Calculated properties

* KTlCu2Br4 (I222): LDA mean atomic volume 27.3 A^3/atom
* NaRhF6 (R-3): BLYP enthalpy of formation -1.99 eV atom⁻¹
* MgPbPAs (I212121): PET-MAD-S 1.6 (machine-learned potential) (remark: without LO-TO splitting) highest Γ-point phonon frequency 340 1/cm
* BaAg2O2 (I41/amd): r²SCAN enthalpy of formation -1.28 eV atom⁻¹
* strontium superoxide (SrO4) (C2/c): HSE (remark: doubtful) calculated minimum direct band gap 0.662 eV
* ordered Sn0.1Si0.3Ge0.6 (Cm): HSE12 mean atomic volume 22.9 A^3/atom
* Sc2GeC (R3m): GGA-PBEsol (remark: without LO-TO splitting) highest Γ-point phonon frequency 552 1/cm
* ScRh2Si2 (I4/mmm): SevenNet-0 (machine-learned potential) elastic tensor component C44 26.59 GPa, Hill-averaged Poisson ratio 0.391, speed of sound (longitudinal, polycrystalline) 5.651 km/s, v_t (polycrystal) 2.388 km/s, elastic-constant Debye temperature T_D 320.9 K
* TaMoPt6 (P-6m2): AM05 (remark: doubtful: it includes the strain energy of another functional's geometry) enthalpy of formation -0.48 eV atom⁻¹
* Lu3AlO (Pm-3m): GGA-PBEsol density of electronic states g(E) within roughly 0.4 eV on either side of the Fermi level 0.597 states/eV per atom, maximum zone-centre vibrational frequency of the computational cell 440.9 1/cm
* chalcopyrite ZnSiAs2 (I-42d): evGW0@PBEsol calculated E_g 1.44 eV [measured: band gap = 1.74 eV (experimental pseudodirect gap quoted from Landolt-Börnstein)]
* ordered ZnS0.8Te0.2 (R3m): HSE (remark: without LO-TO splitting) highest Γ-point phonon frequency 338 1/cm